{"compound": "In4P2AsSb", "space_group": "P-42m", "system": "Te substituting for Sb, 1 in 4", "method": "r2SCAN", "substitution energy E_sub [eV]": 0.16}
{"compound": "aluminum nitride", "method": "r2SCAN", "cell parameter a [Å]": 3.107, "c lattice constant [Å]": 4.979, "mass density [g/cm3]": 3.271, "mean nearest-neighbour distance [Å]": 1.888, "separation of the closest pair of atoms [Å]": 1.888, "experimental value": "a = 3.111, c = 4.978 Å (wurtzite, bulk macrocrystals), density 3.26 g/cm³ (wurtzite, 300 K)"}
{"compound": "IrRuO₄", "space_group": "#113", "method": "MACE-MPA-0 (machine-learned potential)", "enthalpy of formation [eV per atom]": -1.06}
{"compound": "chromium diboride", "system": "(112̄0)-cut slab, ~7 Å thick, outermost Cr replaced by W", "method": "PBEsol", "magnetic moment [μ_B/atom]": 0.09}
{"compound": "ordered In₀.₅Ga₀.₅Bi(0 0 1)", "space_group": "#115", "system": "film thickness 14.4 Å", "method": "WC", "remark": "doubtful", "density of states within about 0.2 eV of the Fermi energy [states/eV per atom]": 0.284}
{"compound": "Sc₂GaInN₄", "space_group": "#156", "system": "substitutional Sn impurity at the Ga site (SnGa), substitution level 1/4", "method": "SCAN", "remark": "doubtful: it includes the strain energy of another functional's geometry", "substitution energy E_sub [eV]": 1.78}
{"compound": "CuScTe₂(112̄0)", "space_group": "#156", "system": "film thickness 4.2 Å", "method": "PBE", "surface energy γ [J/m2]": 0.27}
{"compound": "dicalcium nitride", "space_group": "#166", "method": "PBEsol", "average volume per atom [Å³ per atom]": 23.2, "experimental value": "volume 24.02 Å³/atom (298 K, diffraction)"}
{"compound": "InAl2P3", "space_group": "P3m1", "system": "(11-20) surface, 7.9 Å film", "method": "PBE", "calculated band gap E_g [eV]": 1.40}
{"compound": "Zr₂CaBaO₆", "space_group": "#121", "method": "LDA", "average volume per atom [Å³ per atom]": 13.4}
{"compound": "Al₂GaP₃(112̄0)", "space_group": "#156", "system": "film thickness 7.7 Å", "method": "PBEsol", "remark": "doubtful: it includes the strain energy of another functional's geometry", "surface energy γ [J/m2]": 0.98}
{"compound": "β-vanadium(V) oxide", "system": "2D form, 2 ML", "method": "optB88-vdW", "calculated lowest direct band-gap energy E_dir [eV]": 1.770, "experimental value": "bulk V2O5 (Pmmn): smallest direct gap 2.3 eV (powder, diffuse reflectance)"}
{"compound": "elpasolite CrKRb₂F₆", "method": "PW91", "maximum local spin moment [μ_B]": 2.771}
{"compound": "GaSb", "space_group": "I-4m2", "system": "Sn substituting for Ga, 25% Sn", "method": "LDA", "density of states within about 0.4 eV of the Fermi energy [states/eV per atom]": 0.452}
{"compound": "NbTiGe₄(1 1 0)", "space_group": "#22", "system": "film thickness 4.3 Å", "method": "PBEsol", "mean nearest-neighbour distance [Å]": 2.590, "film thickness t from the outermost nuclear positions [Å]": 3.713, "separation of the closest pair of atoms [Å]": 2.550}
{"compound": "ordered Mg₀.₅Zn₀.₅F₂(1 0 0)", "space_group": "#65", "system": "film thickness 13.4 Å", "method": "PBE", "IP [eV]": 8.99}
{"compound": "ZnCd₅SSe₅", "space_group": "#156", "system": "neutral Zn on the Se site (ZnSe) (site 2 of 5), 36-atom cell, μ_i = μ_i(pure element)", "method": "MACE-MPA-0 (machine-learned potential)", "E_form [eV]": 3.01}
{"compound": "Au2BrCl", "space_group": "I-4m2", "method": "LDA", "enthalpy of formation [eV per atom]": -0.22}
{"compound": "MgHgI4", "space_group": "P21/m", "system": "sheet, 1 layer", "method": "MS2", "effective mass of electrons [m₀]": 0.50}
{"compound": "Ge3C", "space_group": "P3m1", "method": "PET-OMat-S (machine-learned potential)", "isotropic shear modulus μ (Hill approximation) [GPa]": 47.84, "Young's modulus (Voigt–Reuss–Hill average) [GPa]": 119.8, "C11 [GPa]": 131.1, "C12 [GPa]": 46.60, "C13 [GPa]": 46.81, "C33 [GPa]": 193.9}
{"compound": "CoTa2O6", "space_group": "P42/mnm", "system": "(001) surface, 9.0 Å film", "method": "r2SCAN", "remark": "doubtful", "calculated band gap E_g [eV]": 1.00, "experimental value": "bulk CoTa2O6 (trirutile, P42/mnm): band gap 3.22 eV (powder, UV-Vis diffuse reflectance)"}
{"compound": "Mg4SnSiO8", "space_group": "F-43m", "system": "neutral O vacancy (next to 1 Si), 28-atom cell", "method": "r2SCAN", "calculated widest gap in the density of states around E_F [eV]": 1.827, "calculated E_LUMO − E_HOMO [eV]": 1.827}
{"compound": "Hg₈SeSTe₆", "space_group": "#38", "method": "Stillinger-Weber (force field)", "average volume per atom [Å³ per atom]": 31.8}
{"compound": "t-selenium", "system": "substitutional P atom (PSe), doped at 1 in 27, biaxially strained by +1.6% in the (0001) plane", "method": "PBEsol", "cell parameter a [Å]": 4.123, "c lattice constant [Å]": 5.022, "average distance from the impurity site to the 2 nearest atoms [Å]": 2.361, "volumetric strain based on volume per atom [%]": -0.964}